| Compound | Symmetry | Case | Theory | Result | experiment |
|---|---|---|---|---|---|
| NiPd$_3$Cu$_4$ | P4/mmm | - | r2SCAN meta-GGA | elastic modulus c$_{11}$ 198 GPa; elastic modulus c$_{12}$ 162 GPa; elastic modulus c$_{13}$ 165 GPa; elastic modulus c$_{33}$ 202 GPa; elastic modulus c$_{44}$ 108 GPa; elastic modulus c$_{66}$ 113 GPa | - |
| K$_8$Au$_6$O | R$\bar{3}$ | - | r2SCAN meta-GGA | convex hull distance ΔE$_{hull}$ 48 meV/atom; cohesive energy per atom 2.47 eV atom⁻¹; crystallographic density D$_x$ 5.01 g cm⁻³; ΔE$_f$ with SOC -0.411 eV atom⁻¹ | - |
| ScNiPdAu | I$\bar{4}$m2 | - | r2SCAN meta-GGA | atomic volume 15.4 Å3/atom | - |
| Ba$_4$Sn$_2$F | I4/mmm | - | r2SCAN meta-GGA | free-carrier plasma frequency 2.04 eV; Fermi-surface rms average of v$_F$ 3.41 ×10⁵ m/s; ρλ 41.7 ×10⁻¹⁶ Ω m²; min. plasma freq. 1.59 eV; largest principal plasma frequency 2.24 eV; best-axis ρλ 35.6 ×10⁻¹⁶ Ω m² | - |
| Ti$_2$TaVC$_4$ | P2/m | - | r2SCAN meta-GGA | minimum V–C interatomic distance 2.14 Å; minimum Ti–C interatomic distance 2.15 Å; minimum Ta–C interatomic distance 2.17 Å | - |
| Mg3NiIr2In3 | P-62m | - | r2SCAN meta-GGA | E$_{form}$ -0.28 eV atom⁻¹ | - |
| LiLaNpO$_5$ | C2/c | - | r2SCAN+U | Np 5f electron count per atom (filled states) 3.6; Np 5f-band center vs. VBM (occupied states) -1.46 eV; O 2p electron count per atom (filled states) 4.6; O 2p-band center vs. VBM (occupied states) -2.20 eV | - |
| TiAl3-type VPt$_3$ | - | - | r2SCAN meta-GGA | V 3d electron count per atom (filled states) 3.8; occupied V 3d band centre relative to E$_F$ -2.17 eV; Pt 5d electron count per atom (filled states) 8.9; occupied Pt 5d band centre relative to E$_F$ -3.72 eV | - |
| DyFeGe$_2$ | P2$_1$/m | - | r2SCAN meta-GGA | bulk modulus 95 GPa | - |
| Sb$_4$As$_2$Se$_3$ | C2/m | 121Sb Mössbauer effect | r2SCAN+rVV10 | average isomer shift relative to InSb -5.40 mm/s | - |
| NpCl$_4$ | I4$_1$/amd | - | r2SCAN+U | atomic volume 26.4 Å3/atom | volume = 25.38 Å³/atom (diffraction) |
| Sc4Pd5Al | P4/mmm | - | r2SCAN meta-GGA | wavelength of the reflectance dip 420 nm; R$_{min}$ at the reflectivity dip 23 % | - |